Computed values

At the SCAN level, monoclinic Ag₄SeTe in Pc, no. 7 (remark: doubtful: it includes the strain energy of another functional's geometry) shows a formation energy from the elements of -0.07 eV atom⁻¹.

According to PBE+D3(BJ), monoclinic Bi₄AsTe₄Cl in C2/m, no. 12 has a formation energy from the elements of -0.25 eV atom⁻¹.

According to GGA-PBEsol, orthorhombic InI in Cmcm, no. 63 has a formation energy from the elements of -0.59 eV atom⁻¹. When it is measured, the formation enthalpy is -27.8 kcal/mol (298 K).

According to WC, monoclinic InAlBN₃ in Cm, no. 8 (remark: doubtful: it includes the strain energy of another functional's geometry) has a formation energy from the elements of -0.59 eV atom⁻¹.

At the MACE-MPA-0 (machine-learned potential) level, a sheet of TiBr3 in R-3 (1 layer) (remark: doubtful: it includes the strain energy of another functional's geometry) shows a formation energy from the elements of -1.40 eV atom⁻¹.

At the GGA-PBE level, anatase HfO₂ in I4₁/amd, no. 141 shows a formation energy from the elements of -3.49 eV atom⁻¹. In the lab, HfO2 (monoclinic, P21/c) shows a formation enthalpy of -1144 kJ/mol.

At the PET-OMat-S (machine-learned potential) level, an ultrathin sheet of monoclinic ZrTiSe₄ in P2/m, no. 10 (1L nanosheet) (remark: doubtful: it includes the strain energy of another functional's geometry) shows a formation energy from the elements of -1.21 eV atom⁻¹.

According to r²SCAN+D3(BJ), trigonal Ga₃PAsSb in P3m1, no. 156 (remark: doubtful: it includes the strain energy of another functional's geometry) has a formation energy from the elements of -0.33 eV atom⁻¹.

At the revPBE level, monoclinic Ge₄Bi₃SbTe₁₀ in Pm, no. 6 (remark: doubtful: it includes the strain energy of another functional's geometry) shows a formation energy from the elements of -0.12 eV atom⁻¹.

According to LDA, cubic TiAg₃ in Pm3̄m, no. 221 (remark: doubtful: it includes the strain energy of another functional's geometry) has a formation energy from the elements of 0.22 eV atom⁻¹.

At the r²SCAN level, monoclinic HfSnO₄ in C2/m, no. 12 shows a formation energy from the elements of -2.77 eV atom⁻¹.

At the GGA-PBE level, Na5ClBr4 in I4/mmm shows a formation energy from the elements of -1.69 eV atom⁻¹.

According to PET-MAD-S 1.6 (machine-learned potential), orthorhombic MoGe₂ in Pnma, no. 62 has a formation energy from the elements of -0.14 eV atom⁻¹.

According to PET-MAD-S 1.6 (machine-learned potential), rhombohedral KLuF₄ in R3̄m, no. 166 has a formation energy from the elements of -3.97 eV atom⁻¹.

According to GGA-PBE, NbSnS4 in P2/m (remark: doubtful: it includes the strain energy of another functional's geometry) has a formation energy from the elements of -0.57 eV atom⁻¹.

At the GGA-PBE level, orthorhombic TiNbS₄ in Cmmm, no. 65 shows a formation energy from the elements of -1.11 eV atom⁻¹.

At the LDA level, karrooite (MgTi₂O₅) shows a formation energy from the elements of -3.37 eV atom⁻¹. Experimentally, it has a formation enthalpy of -2508 kJ/mol, or -3.249 eV/atom (powder, 298 K, quoted from thermochemical tables).

According to GGA-PBEsol, rhombohedral La₄HfTi₃O₁₄ in R3̄m, no. 166 (remark: doubtful: it includes the strain energy of another functional's geometry) has a formation energy from the elements of -3.41 eV atom⁻¹.

At the r²SCAN level, cubic VCoSi in F4̄3m, no. 216 shows a formation energy from the elements of -0.54 eV atom⁻¹.

At the GGA-PBEsol level, orthorhombic Na₂LiGaAs₂ in Cmce, no. 64 (remark: doubtful: it includes the strain energy of another functional's geometry) shows a formation energy from the elements of -0.54 eV atom⁻¹.

At the MACE-MPA-0 (machine-learned potential) level, orthorhombic Fe₃NiB₄ in Pmn2₁, no. 31 shows a formation energy from the elements of -0.33 eV atom⁻¹.

According to LDA, rhombohedral CuGaO₂ in R3m, no. 160 (remark: doubtful: it includes the strain energy of another functional's geometry) has a formation energy from the elements of -1.29 eV atom⁻¹.

At the SevenNet-l3i5 (machine-learned potential) level, orthorhombic MgSiO₃ in Imm2, no. 44 shows a formation energy from the elements of -2.57 eV atom⁻¹. When MgSiO3 (enstatite, Pbca) is measured, the formation enthalpy is -1545.6 kJ/mol (298 K, assessed for consistency with phase equilibria).

At the LDA level, rhombohedral In₃Ga₂P₄As in R3m, no. 160 (remark: doubtful: it includes the strain energy of another functional's geometry) shows a formation energy from the elements of -0.24 eV atom⁻¹.

According to GGA-PBEsol, Ba2CdAs2 in Cmc21 has a formation energy from the elements of -0.97 eV atom⁻¹.

According to r²SCAN, antifluorite Li₂S has a formation energy from the elements of -1.53 eV atom⁻¹. In experiments on it, the formation enthalpy is -1.525 eV/atom (298 K).

According to LDA, orthorhombic In₂AlAs₃ in Imm2, no. 44 (remark: doubtful: it includes the strain energy of another functional's geometry) has a formation energy from the elements of -0.30 eV atom⁻¹.

According to GGA-PBE, orthorhombic Ni₂GaAs in Pmn2₁, no. 31 has a formation energy from the elements of -0.33 eV atom⁻¹.

At the MACE-MPA-0 (machine-learned potential) level, an ultrathin sheet of TaMo₃S₈ shows a formation energy from the elements of -0.91 eV atom⁻¹.

At the LDA level, Zr2N2ClBr in R3m (remark: doubtful: it includes the strain energy of another functional's geometry) shows a formation energy from the elements of -2.11 eV atom⁻¹.

According to GGA-PBE, tetragonal Si₅GeN₈ in I4̄, no. 82 (remark: doubtful: it includes the strain energy of another functional's geometry) has a formation energy from the elements of -0.74 eV atom⁻¹.

At the GGA-PBEsol level, orthorhombic SnSiO₄ in C222₁, no. 20 shows a formation energy from the elements of -2.05 eV atom⁻¹.